- rhombohedral Co₃Hf₃SbTe₃ in #160: r2SCAN+rVV10 magnetic moment 0.00 μ_B/atom
- monoclinic KNdRu₄P₄ in #12: DFT (PBEsol) E_form -0.82 eV/atom
- tetragonal CsAuCl₂ in #140: r2SCAN+rVV10 atomic volume 32.4 Å^3/atom
- tetragonal Li₃AsSe₄ in #121: r2SCANh calculated bandgap 2.40 eV
- orthorhombic NaGeO(AsO₄) in #62: DFT (r2SCAN) atomic volume 11.5 Å^3/atom
- orthorhombic ReH₃CO₃ in #31: r2SCAN+rVV10 E_form -0.81 eV/atom
- CsPt2Hg3 in P6/mmm: r2SCAN+rVV10 bulk modulus B0 72 GPa
- NiAs-type nickel polonide: DFT (r2SCAN) magnetic moment 0.00 μ_B/atom
- scheelite-type lead molybdate: PBEsol, quasi-harmonic to first order mean linear thermal expansivity at 300 K calculated with the PBEsol functional 17.6 ppm/°C, average αL (PBEsol, 300–1000 K) 18.3 ppm/°C, average Grüneisen parameter at 300 K (PBEsol) 1.72, isochoric thermal pressure coefficient at 300 K calculated with the PBEsol functional 3.80 MPa/K; vs experiment: linear thermal expansion coefficient 18.7 10⁻⁶/K (powder, 298 to 1173 K, high-temperature X-ray diffraction), Grüneisen parameter 1.362 (298 K, Hill average from single-crystal elastic constants, ultrasonic pulse)
- rhombohedral silver chromium diselenide (AgCrSe₂) in #160, transition: Curie: PBE force theorem θCW (magnetic force theorem) 224 K, spin-wave bandwidth (magnetic force theorem) 62 meV, spin-wave stiffness D from the magnetic force theorem 62 meV Å²
- tetragonal PaCI in #129: HSE06 with spin-orbit coupling bandgap calculated using HSE06 with SOC 1.68 eV, valence-band-edge spin splitting calculated with HSE06 0.000 meV, Rashba parameter at the valence band maximum (HSE06) 0.00 eV Å, HSE06 spin splitting at the conduction band minimum 0.000 meV, Rashba spin-orbit coupling parameter at the bottom of the conduction band in HSE06 0.00 eV Å, valley splitting energy at the top of the valence band with the HSE06 hybrid functional 0.000 meV
- triclinic Li₅V₂Mo₃O₁₀ in #2: r2SCAN+U+rVV10 atomic volume 9.6 Å^3/atom